Simulation summary

| Compound | Space group | System | measured | Functional | Remark | Atomic volume [Å^3/atom] |
|---|---|---|---|---|---|---|
| MoW3Te8 | #6 | -1.2% axial strain in the [100] direction | - | PBE+D3(BJ) | - | 24.5 |
| CaZrO3 | #8 | - | CaZrO3 (Pm-3m): volume = 12.99 Å³/atom (diffraction) | rigid-ion Morse (force field) | - | 13.4 |
| Al2AsP | #115 | - | - | DFT (PBE) | - | 22.1 |
| BiSbN2Cl2 | #65 | - | - | SevenNet-l3i5 (machine-learned potential) | - | 19.5 |
| chalcopyrite MgSiP2 | - | +1.6% axial strain in the [001] direction | unstrained MgSiP2 (I-42d): volume = 20.65 Å³/atom (diffraction) | MACE-MPA-0 (machine-learned potential) | - | 21.3 |
| Sc2InGa3N6 | #6 | biaxially strained by +1% in the (001) plane | - | DFT (PBEsol) | - | 10.7 |
| TaV2ReS8 | #10 | - | - | rev-vdW-DF2 | - | 17.8 |
| Ta3W3N4 | #99 | +1.5% axial strain in the [001] direction | - | PET-OMat-S (machine-learned potential) | - | 12.0 |
| TaMo3N4 | #166 | at a pressure of 6 GPa | - | DFT (r2SCAN) | - | 10.1 |
| cubic double perovskite ScPb2TaO6 | - | - | - | DFT (r2SCAN) | - | 13.5 |
| scheelite SrWO4 | - | at a pressure of 6 GPa | - | DFT (PBE) | - | 14.1 |
| ZrTiCu2 | #38 | biaxially strained by +0.8% in the (100) plane | - | EAM (force field) | doubtful: it relaxed to a cell whose proportions differ from the given one's by over 8% | 15.6 |
| MgSnO2 | #74 | +0.5% axial strain in the [010] direction | - | SevenNet-l3i5+D3(BJ) (machine-learned potential) | - | 16.7 |
| MgZnO2 | #156 | - | - | vdW-DF-C09 | - | 12.0 |
| GeO2 | #141 | - | GeO2 (P42/mnm): volume = 9.26 Å³/atom (diffraction) | rigid-ion Morse (force field) | - | 10.2 |
| Sn3Si5 | #160 | - | - | GFN1-xTB (tight binding) | - | 25.8 |
| Ag2CO3 | P21/m | -1.6% uniaxial strain along [010] | unstrained Ag2CO3 (P21/m): volume = 12.57 Å³/atom (diffraction) | DFT (r2SCAN) | - | 12.5 |
| Cd3HgZnSe5 | #8 | Cm ordering, 67% unlike pairs | - | PET-OMAD-S (machine-learned potential) | - | 27.0 |
| cubic Na3PS4 | - | - | Na3PS4 (P-421c): volume = 21.44 Å³/atom (300 K, diffraction) | DFT (LDA) | - | 19.7 |
| beta-Si3N4 | - | biaxially strained by -2% in the (10-10) plane | unstrained Si3N4 (P63/m): volume = 10.39 Å³/atom (150 K, diffraction) | DFT (PBE) | - | 10.3 |
| AuPdIn | #194 | - | - | SevenNet-0 (machine-learned potential) | - | 18.2 |
| c-BN | - | biaxially strained by -1.5% in the (111) plane | unstrained BN (F-43m): volume = 5.91 Å³/atom (diffraction) | DFT (PBEsol) | - | 5.7 |
| PdNiSi | F-43m | - | - | DFT (r2SCAN) | - | 14.2 |
| FeCo3PtNi3 | #115 | - | - | MACE-MPA-0 (machine-learned potential) | - | 11.8 |